Simulation summary

PET-OMat-S (machine-learned potential) gives In5NAs4 [I-4m2] (remark: without LO-TO splitting) a highest Γ-point phonon frequency of 356 1/cm. PBEsol predicts that MoAl5 [P6322] has an average volume per atom of 15.1 A^3/atom. Measurements on it find a volume of 15.43 Å³/atom (diffraction). SevenNet-l3i5 (machine-learned potential) predicts that In3Ga2As2Sb3 [Cm] has a ΔEf of -0.17 eV per atom. PET-OMat-S (machine-learned potential) predicts that Fe6AgSn4 [R-3m] has a lowest optical phonon frequency at Γ (imaginary shown as negative) of -51.50 1/cm. LAK predicts that NbMoNi4Al2 [P4/mmm] has an average volume per atom of 13.4 A^3/atom. PBEsol predicts that Ti3PtSi4 [P21/m] (+2.4% uniaxial deformation along [100], cell otherwise fixed) has an electronic DOS in a window of about ±0.4 eV centered on the Fermi energy of 0.533 states/eV per atom. SevenNet-l3i5 (machine-learned potential) predicts that Mn2Fe4HgGe [R-3m] (remark: not the ground state; doubtful: it relaxed to a cell whose proportions differ from the given one's by over 8%) has a c44 of 57.36 GPa, a Poisson's ratio (Voigt–Reuss–Hill average) of 0.398, a polycrystalline P-wave velocity of 4.630 km/s, an isotropic aggregate VS of 1.903 km/s and a Debye temperature derived from elastic moduli of 272.4 K. PBE gives BaSrHfZrO6 [P2/m] (under 2 GPa) an electron effective mass m* of 0.52 m₀. PET-OMat-S (machine-learned potential) gives Co3NiCu3Hg [P-6m2] (remark: without LO-TO splitting) a highest Γ-point phonon frequency of 255 1/cm. PBEsol+U gives silver chromite [C2/m] (with the lattice vectors of NaCrO2) a calculated electronic band gap of 1.50 eV. Measurements on unstrained AgCrO2 (R-3m) find a band gap of 1.68 eV. PBEsol gives Nb3VO8 [P2/m] (remark: doubtful: it includes the strain energy of another functional's geometry) a ΔEf of -2.58 eV per atom. RPBE predicts that InGaPBi [P3m1] has an average volume per atom of 30.8 A^3/atom. PBE predicts that YLuO3 [P3m1] (-1.5% biaxial strain parallel to (0001)) has a hole conductivity effective mass (directional harmonic mean) of 0.883 m₀, a total energy per atom referenced to zero strain of 5.695 meV atom⁻¹ and a mean in-plane stress σ∥ (positive = tensile) of -4.476 GPa. LDA gives bismuth cobaltite [R3c] (under biaxial strain of +2% in the (0001) plane, other dimensions fixed) a calculated electronic band gap of 0.00 eV. Measurements on unstrained BiCoO3 (tetragonal perovskite, P4mm) find a band gap of 1.7 eV (powder, soft X-ray emission and absorption). LDA gives TaVS5 [Pmm2] (under 9 GPa) an electronic DOS in a window of about ±0.4 eV centered on the Fermi energy of 0.570 states/eV per atom and a maximum spin magnetic moment on a single atom of 0.000 μ_B. LDA predicts that TiTa3C4 [P3m1] has a crystallographic density Dx of 9.956 g/cm^3, an average distance from each atom to its closest neighbor of 2.040 Å, a length of lattice vector a of 3.388 Å, a cell parameter along the c axis of 10.72 Å and a ⟨dNN⟩ (Ta site, 4-fold coordination) of 2.059 Å. MACE-MPA-0 (machine-learned potential) gives Au3Ag3Sn2 [Amm2] (-1.2% biaxial strain in the (001) plane) an average volume per atom of 19.5 A^3/atom. rev-vdW-DF2 predicts that manganese(II) bromide [C2/m] has an average volume per atom of 26.2 A^3/atom. r2SCAN predicts that TaW2MoN4 [P3m1] has an electronic DOS in a window of about ±0.2 eV centered on the Fermi energy of 0.683 states/eV per atom. PET-OMat-S (machine-learned potential) gives beta-tridymite silica (shear strain of +3% between the [1-100] and [11-20] directions) a total energy per atom referenced to zero strain of 2.464 meV atom⁻¹ and a shearing stress of 1.521 GPa. PET-OMAD-S (machine-learned potential) predicts that SnGe2 [Pnnm] (remark: doubtful: it relaxed to a cell whose proportions differ from the given one's by over 8%; without LO-TO splitting) has a highest Γ-point phonon frequency of 212 1/cm. PBEsol gives ferberite (iron tungstate) [P2/c] (ferromagnetic configuration) an average volume per atom of 10.8 A^3/atom. Experimentally, FeWO4 (P2/c) has a volume of 11.31 Å³/atom (diffraction). LDA+U gives Ba2TiSnO6 [P4/mmm] (under uniaxial strain of -1.2% in the [001] direction) an average volume per atom of 12.9 A^3/atom. rev-vdW-DF2 predicts that Ti4WC5 [R-3m] (under uniaxial strain of +2% in the [0001] direction) has a calculated electronic band gap of 0.00 eV. PBE predicts that V4AlTe8 [F-43m] has a magnetic moment per atom of 0.38 μB per atom. PET-MAD-S 1.6 (machine-learned potential) predicts that AuTe2I [Pmma] (under uniaxial strain of +1% in the [001] direction) has an average volume per atom of 31.9 A^3/atom. As measured, unstrained AuTe2I (Pmma) has a volume of 30.24 Å³/atom (diffraction). revPBE+D3(BJ) predicts that ordered Ga0.5Al0.5N [P3m1] has a calculated direct gap Eg,dir of 2.853 eV. PBE+D3(BJ) predicts that O1-nickel dioxide [P-3m1] (+1% biaxial strain parallel to (0001)) has a lowest optical phonon frequency at Γ (imaginary shown as negative) of 474.3 1/cm. PBEsol gives Li3Au [Fm-3m] (remark: without LO-TO splitting) a highest Γ-point phonon frequency of 376 1/cm. PBEsol gives WTiO4 [Cmmm] a lowest optical phonon frequency at Γ (imaginary shown as negative) of 141.0 1/cm. SevenNet-0 (machine-learned potential) predicts that Sn3Se2Te [P-3m1] has a c44 of 35.33 GPa, a Poisson's ratio (Voigt–Reuss–Hill average) of 0.298, a polycrystalline P-wave velocity of 3.290 km/s, an isotropic aggregate VS of 1.765 km/s and a Debye temperature derived from elastic moduli of 190.2 K. PET-OMat-S (machine-learned potential) gives SnSi2C3 [P63mc] a polycrystalline shear modulus in the Voigt-Reuss-Hill approximation of 126.4 GPa, a Hill-averaged Young's modulus of 303.5 GPa, a c11 of 340.1 GPa, a c12 of 83.64 GPa, a c13 of 64.65 GPa and a c33 of 417.4 GPa.